Simulation summary

compound & space group & case & functional & remark & result & observed \\
\hline
indium aluminum phosphide (InAl$_{2}$P$_{3}$) & Pmm2 & neutral P vacancy (site 4 of 4), supercell of 24 atoms & r²SCAN & - & mean outward shift of the defect site's first shell of neighbours -0.115 Å; largest shift of a host atom 0.153 Å & - \\
Nb1 S1 Se3 W1 & Pmm2 & - & r²SCAN+rVV10 & doubtful: the cells may differ in a second way, such as a distortion that only some of them made, so their differences needn't come from the stated change & density of states within about 0.4 eV of the Fermi level 0.384 states/eV per atom & - \\
strontium titanium niobium oxide (Sr$_{2}$TiNbO$_{6}$) & I4/m & neutral Sr vacancy, supercell of 30 atoms & GGA-PBE & doubtful: the average over energy may be far from the value at the Fermi level itself, and can even change the other way & density of states within about 0.4 eV of the Fermi level 0.137 states/eV per atom & - \\
Pd & - & - & SevenNet-l3i5 (machine-learned potential) & - & bulk modulus 166 GPa & bulk modulus 195.4 GPa (0 K, low-temperature limit) \\
α-cristobalite SiO$_{2}$ & P4$_{1}$2$_{1}$2 & - & non-SCC DFTB (tight binding) & - & volume 14 Å³ per atom & volume 14.11 Å³/atom (10 K, diffraction) \\
Hf$_{2}$Ag intermetallic & I4/mmm & (0 0 1) surface, 5.9 Å thick layer & GGA-PBEsol & - & work function 3.9 eV & - \\
ScCd$_{3}$ intermetallic & P6$_{3}$/mmc & (0001) surface, 12.0 Å thick layer & GGA-PBEsol & - & surface energy 0.9 J/m² & - \\
MgSiN2 & - & (110) film, about 10 Å thick (on the ordered crystal's own axes) & GGA-PBEsol & - & calculated band gap 2.6 eV & - \\
rock-salt PbTe & Fm-3m & (001) surface, 6.4 Å film & LDA & doubtful: it includes the strain energy of another functional's geometry & surface energy 0.3 J/m² & - \\
O6 Si2 Sn1 & C222 & - & PBE0@PBE & - & calculated band gap 6.0 eV & - \\
ordered InP$_{0.25}$Sb$_{0.75}$ & Pmm2 & neutral Sb vacancy (site 2 of 2), 32-atom supercell, referenced to the pure elements & r²SCAN & doubtful & defect formation energy 2.5 eV & - \\
Ca$_{2}$GaSn intermetallic & Amm2 & (0 1 0) surface, 9.1 Å thick layer & GGA-PBE & doubtful: it includes the strain energy of another functional's geometry & surface energy 0.8 J/m² & - \\
NbW$_{3}$ intermetallic & Cmmm & (0 1 0) surface, 6.7 Å thick layer & GGA-PBE & doubtful: it includes the strain energy of another functional's geometry & surface energy 3.1 J/m² & - \\
ordered Mg$_{0.5}$Zn$_{0.5}$O & R$\bar{3}$m & neutral interstitial F, supercell of 28 atoms & PBE+D3(BJ) & - & net spin moment of the cell 1 μB; largest spin moment on one atom 0.666 μB & - \\
α-MoB$_{2}$ & P6/mmm & - & rSCAN & - & density of states within about 0.4 eV of the Fermi level 0.464 states/eV per atom & - \\
Ge2 O8 Si1 Sn1 & C2/m & neutral Si-on-Ge antisite defect, supercell of 36 atoms & GGA-PBEsol & - & mean outward shift of the defect site's first shell of neighbours -0.075 Å; largest shift of a host atom 0.090 Å & - \\